Computed values

[hybrid DFT (HSE06)] lead silver sulfide (PbAg2S2) (#164), constrained to the BaAg2S2 lattice (remark: doubtful: the step to a band edge, which was taken from another method's bands, may not hold here): calculated bandgap = 1.1 eV
[DFT-PBE] HfTa2C3 (I4/mmm): calculated bandgap = 0.0 eV
[DFT (LDA)] intermetallic MgNiBi (#216), constrained to the MgNiSb lattice: calculated bandgap = 0.0 eV
[GW (G₀W₀@PBE)] c-boron arsenide, uniaxially strained by -2.25% along [110]: calculated bandgap = 1.5 eV [observed: unstrained BAs (cubic (zinc blende), F-43m): band gap 1.82 eV (single crystal, 300 K, UV-visible absorption)]
[GW (G₀W₀@PBEsol)] perovskite potassium magnesium trifluoride (#221): calculated bandgap = 11.4 eV
[optB88-vdW] calcium aluminum silicide (CaAl2Si2) (#164): calculated bandgap = 0.0 eV [observed: band gap 0 eV (CaAl2Si2 type, a metal, no gap)]
[HSE06@PBE] LiBSiO4 (#82): calculated bandgap = 8.5 eV
[r²SCANh] strontium sulphide (#225), constrained to the BaS lattice: calculated bandgap = 3.7 eV [observed: unstrained SrS (rock salt, Fm-3m): band gap 4.3 eV (indirect)]
[MS2] zirconium hafnium carbide (ZrHf3C4) (#47), constrained to the ZrTa3C4 lattice: calculated bandgap = 0.0 eV
[GW (G₀W₀@PBE)] clausthalite (lead(II) selenide), -3% strain along [001], no Poisson relaxation: calculated bandgap = 0.5 eV [observed: unstrained PbSe (Fm-3m): band gap 0.26 eV (295 K, optical absorption edge)]
[hybrid DFT (HSE06)] antifluorite dipotassium sulfide: calculated bandgap = 3.4 eV
[HSE06@PBE] gallium aluminum phosphide (Ga2AlP3) (#156): calculated bandgap = 2.2 eV